Computed values

AgAlHg$_{2}$S$_{4}$ (I$\bar{4}$2m, tetragonal) by QSGW with the vertex → quasiparticle band gap from QSGW including vertex corrections 1.89 eV, minimum direct band gap from QSGW with vertex corrections 1.89 eV
SbSiTe₃ (R-3, no. 148) by QSGW with the vertex → quasiparticle band gap from QSGW including vertex corrections 1.20 eV, minimum direct band gap from QSGW with vertex corrections 1.37 eV; vs expt.: band gap = 0.6 eV (powder, optical absorption edge)
orthorhombic distrontium silicide by QSGW with the vertex → quasiparticle band gap from QSGW including vertex corrections 0.89 eV, minimum direct band gap from QSGW with vertex corrections 0.89 eV
orthorhombic indium monosulfide by QSGW with the vertex → quasiparticle band gap from QSGW including vertex corrections 2.04 eV, minimum direct band gap from QSGW with vertex corrections 2.63 eV; vs expt.: band gap = 1.9 eV (single crystal, 300 K, optical measurements), smallest direct gap = 2.45 eV (single crystal, 290 K, electroreflectance)
B1 lead telluride by QSGW with the vertex → quasiparticle band gap from QSGW including vertex corrections 1.24 eV, minimum direct band gap from QSGW with vertex corrections 1.24 eV; vs expt.: band gap = 0.3 eV (approximate), smallest direct gap = 0.32 eV (rocksalt, 300 K, direct)
calcium acid pyrophosphate (CaH$_{2}$P$_{2}$O$_{7}$) (C2/c, monoclinic) by QSGW with the vertex → quasiparticle band gap from QSGW including vertex corrections 10.64 eV, minimum direct band gap from QSGW with vertex corrections 10.66 eV
AgAlTe2 (I-42d) by QSGW with the vertex → quasiparticle band gap from QSGW including vertex corrections 2.64 eV, minimum direct band gap from QSGW with vertex corrections 2.64 eV; vs expt.: band gap = 2.27 eV (chalcopyrite, direct), band gap = 2.3 eV
scandium disilicate (Sc$_{2}$Si$_{2}$O$_{7}$) (P2$_{1}$/c, monoclinic) by QSGW with the vertex → quasiparticle band gap from QSGW including vertex corrections 9.09 eV, minimum direct band gap from QSGW with vertex corrections 9.09 eV